Compound, Symmetry, System, Method, Remark, Result, expt.
ordered Rb0.75Li0.25Pb, "Cmcm, orthorhombic", -, DFT (PBE), -, atomic volume 41 Å³ per atom, -
MgNa6O4, "P6_3mc, hexagonal", -, r2SCAN meta-GGA, -, magnetic moment 0.0 μ_B/atom, -
Ba2Cs2O9U2, "P-3m1, trigonal", -, r2SCAN meta-GGA, -, magnetic moment 0.0 μ_B/atom, -
La2S3, "Pnma, orthorhombic", -, DFT (PBE), -, density ρ 4.93 g/cc; decomposition energy ΔEd (compound minus competing phases) -52 meV per atom; crystal binding energy relative to isolated atoms 5.74 eV atom⁻¹, density 5 g/cm³ (orthorhombic); La2S3 (phase not stated): cohesive energy 6.04 eV per atom (heats of formation)
Cr2Mn3O6, "C2/m, monoclinic", -, r2SCAN+U, the magnetic order is undecided, largest atomic magnetic moment 4.21 μB; Js 1.07 T; energy advantage of parallel spin alignment over the best alternative arrangement -55 meV per magnetic atom, -
pyrite-type Bi2Pt, "Pa-3, cubic", -, r2SCAN+rVV10, -, atomic volume 25 Å³ per atom, volume 25.08 Å³/atom (diffraction)
AsClCu, "P-3m1, trigonal", -, r2SCAN+rVV10, -, shear modulus μ 17.2 GPa; modulus of elasticity 44.9 GPa, -
CsMnF3, P63/mmc, -, r2SCAN+U, -, density ρ 4.24 g/cc; decomposition energy ΔEd (compound minus competing phases) 65 meV per atom, -
Ag5Cl9Hg2, "I4/mmm, tetragonal", -, HSE06 hybrid DFT, -, calculated electronic band gap 1.6 eV, -
H2NaO4P, "Fdd2, orthorhombic", -, r2SCAN meta-GGA, -, shear modulus μ 23 GPa; modulus of elasticity 57 GPa, -
Ca13Ni2Zn3, "Immm, orthorhombic", -, r2SCAN meta-GGA, -, density ρ 2.41 g/cc; decomposition energy ΔEd (compound minus competing phases) 35 meV per atom; crystal binding energy relative to isolated atoms 2.34 eV atom⁻¹; DOS at the Fermi level 0.79 per eV per atom, -
As2Be2KNi4, "P4/mmm, tetragonal", -, DFT (PBEsol), -, atomic volume 14 Å³ per atom, -
FeNiO5V, "C2/c, monoclinic", -, PBE+U, -, magnetic moment 0.0 μ_B/atom, -
Li2BaW2O8, P321, -, "an optimally tuned hybrid (PBE-based, with a spin-orbit correction)", -, calculated Eg^dir − Eg (optimally tuned hybrid) 0.11 eV, -
CoF6K3, "I4/m, tetragonal", treated as non-magnetic, r2SCAN+U, -, density ρ 3.11 g/cc, "CoF6K3 (cubic, Fm-3m): density 3.11 g/cm³"
B4NaRh6Y, "P6/mmm, hexagonal", -, r2SCAN meta-GGA, -, magnetic moment 0.0 μ_B/atom, -
CrNiB, Cmcm, no spin, r2SCAN meta-GGA, -, atomic volume 9 Å³ per atom, -
MnSnF8, Cmmm, -, HSE06 hybrid DFT, -, calculated Eg^dir 3.49 eV, -
EuP2O3N2, C2, -, r2SCAN meta-GGA, the magnetic order is undecided, largest atomic magnetic moment 6.81 μB; Js 0.81 T; energy advantage of parallel spin alignment over the best alternative arrangement 0.0 meV per magnetic atom, -
La2NaO6Os, "P2_1/c, monoclinic", -, r2SCAN meta-GGA, -, density ρ 7.24 g/cc; decomposition energy ΔEd (compound minus competing phases) -37 meV per atom; crystal binding energy relative to isolated atoms 6.06 eV atom⁻¹, -
CI2Sc2, "R-3m, rhombohedral", -, r2SCAN+rVV10, -, magnetic moment 0.0 μ_B/atom, -
alpha-quartz GeO2, "P3_221, trigonal", -, r2SCAN+rVV10, -, density ρ 4.39 g/cc; crystal binding energy relative to isolated atoms 5.05 eV atom⁻¹, "density 4.25 g/cm³ (hexagonal, 298 K), cohesive energy 4.9094 eV per atom (hexagonal, 0 K)"
ordered YOBr0.5Cl0.5, "P4mm, tetragonal", -, r2SCAN meta-GGA, -, shear modulus μ 26 GPa; modulus of elasticity 63 GPa, -
ordered Cs0.5Rb0.5F, "Fd-3m, cubic", -, "PET-OMAD, Reuss's bound at 300 K (on a structure that the potential relaxed and DFT didn't)", -, "KR (300 K, MLIP) 24 GPa", -